PBEsol gives hexagonal SiGe (P63mc) (-1.5% biaxial strain in the (11-20) plane) (remark: without LO-TO splitting) a maximum zone-center phonon frequency (no LO-TO splitting) of 491 1/cm. In the lab, Si0.5Ge0.5 (diamond-type random alloy, Fd-3m) shows a highest zone-centre phonon of 490 cm⁻¹ (film, 300 K, Raman scattering).